KPbTa2O6 (Fm-3m, cubic) / WC / theoretical band gap: 0.0 eV
orthorhombic Na<sub>2</sub>MgCl<sub>2</sub>Br<sub>2</sub> (Cmmm) / r²SCAN / theoretical band gap: 5.4 eV
cubic Cs<sub>2</sub>InBiBr<sub>6</sub> (Fm-3m), (001) biaxial strain, ε = +1% / GW (G0W0@r²SCAN) / theoretical band gap: 2.0 eV
Ba2SrCdTe4 (P2/m, monoclinic) / PBEsol / theoretical band gap: 0.8 eV
tetragonal BaCe<sub>4</sub>Y<sub>4</sub> (I4/mmm) / HSE06 / theoretical band gap: 0.0 eV
rhombohedral LiAg<sub>2</sub>MoO<sub>3</sub>F<sub>3</sub> (R3) / r²SCAN / theoretical band gap: 2.3 eV
hexagonal Ti<sub>5</sub>Ge (P-62m) / PBEsol / theoretical band gap: 0.0 eV
Bi3Se4 (R-3m), -1% uniaxial strain along [0001] / r²SCAN+D3(BJ) / theoretical band gap: 0.0 eV
tetragonal Bi<sub>2</sub>GeTe<sub>4</sub> (I-4m2) / HSE06 / theoretical band gap: 0.2 eV [lab value: Bi2GeTe4 (alloy, R-3m): band gap = 0.18 eV (10 K, photon-energy-dependent ARPES)]
HfGeSi2O8 (P3) / TPSS / theoretical band gap: 4.8 eV
monoclinic Be<sub>2</sub>Sn<sub>2</sub>P<sub>3</sub>Sb (C2) / QSGW / theoretical band gap: 1.1 eV
trigonal ZnGeF<sub>6</sub> (P-31c) / BEEF-vdW / theoretical band gap: 4.7 eV
monoclinic Au<sub>4</sub>Sc<sub>4</sub>TeSe<sub>7</sub> (Pm), same cell size and shape as Au<sub>4</sub>In<sub>4</sub>TeSe<sub>7</sub> / HSE06 (remark: doubtful: a control may not isolate what it is meant to, or may not be quite as described) / theoretical band gap: 1.8 eV
triclinic InAs<sub>7</sub>O<sub>12</sub> (P1) / DD-r²SCANH / theoretical band gap: 4.1 eV
neodymium rhodium germanide (NdRh6Ge4) (P-6m2), at 16 GPa / BLYP / theoretical band gap: 0.0 eV
tetragonal HgCu<sub>4</sub>S<sub>5</sub> (I-4) / PBEsol / theoretical band gap: 0.0 eV